DFT results

Task: estimate the DFT (PBEsol) result for a neutral S vacancy defect (VS) (site 2 of 2) in Cd3S2Se (space group P3m1, #156) (24-atom supercell, referenced to the pure elements) (remark: doubtful: it includes the strain energy of another functional's geometry).
Answer: energy of formation 3.01 eV

Q: What does DFT (LDA) give for Cl substituting for S in IrSbS (space group Pmn21) (1 in 8)?
A: The lattice parameter a is 3.852 Å, the lattice parameter b is 4.927 Å, the length of lattice vector c is 6.027 Å, the mean distance between the dopant and its 4 nearest neighbours is 2.576 Å and the relative change in volume per atom is 1.466 %.

Q: What does DFT (PBE) give for PdSeS (space group Pca21, #29) (remark: doubtful)?
A: The electronic DOS in a window of about ±0.4 eV centered on the Fermi energy is 0.204 states/eV per atom.

Task: estimate the r2SCAN+rVV10 result for Bi substituting for Se (BiSe) in TaNbSe2Te2 (space group P-6m2, #187) (site fraction 1/8) (remark: doubtful: it includes the strain energy of another functional's geometry).
Answer: ΔE_sub 2.31 eV

Task: estimate the DFT (PBEsol) result for the (010) surface of VCo2NiSi2 (space group P21/m) (7.1 Å film).
Answer: electronic DOS in a window of about ±0.2 eV centered on the Fermi energy 0.811 states/eV per atom

Task: estimate the DFT (PBEsol) result for a (1 0 0)-oriented surface of SnSiO4 (space group Pmn21, #31) (7.4 Å thick film).
Answer: mean distance to the closest neighbouring atom 1.825 Å, slab thickness between the outermost nuclei 6.684 Å and smallest interatomic separation 1.636 Å

Task: estimate the WC result for a neutral Sn vacancy defect (VSn) in AuSn (space group Cmcm, #63) (biaxial ε_∥ = -1.5% on (11-20), 32 atoms/cell).
Answer: electronic DOS in a window of about ±0.4 eV centered on the Fermi energy 0.363 states/eV per atom

Task: estimate the SevenNet-0 (machine-learned potential) result for wurtzite zinc selenide.
Answer: atomic volume 23.7 Å³ per atom
Experiment gives ZnSe (P63mc) a volume of 22.39 Å³/atom (diffraction).

Task: estimate the MACE-MPA-0+D3(BJ) (machine-learned potential) result for InAlGa3N5 (space group P2/m, #10).
Answer: S-wave velocity of the polycrystalline material 4.049 km s⁻¹ and Debye temperature from elastic constants 626.0 K

Q: What does DFT (PBEsol) give for Ti substituting for Ta (Ti_Ta) in Ta2V3Mn (space group R-3m, #166) (with 25% titanium)?
A: The electronic DOS in a window of about ±0.4 eV centered on the Fermi energy is 0.649 states/eV per atom.

Q: What does DFT (r2SCAN) give for a (0 1 0)-oriented surface of HfSnO4 (space group Pnc2, #30) (9.8 Å thick film)?
A: The γ_surf is 2.16 J/m^2.

Task: estimate the rev-vdW-DF2 result for a sheet of VCrO2Cl2 (space group Pmm2, #25) (2 layers thick) (remark: doubtful).
Answer: E_vac − E_F 5.56 eV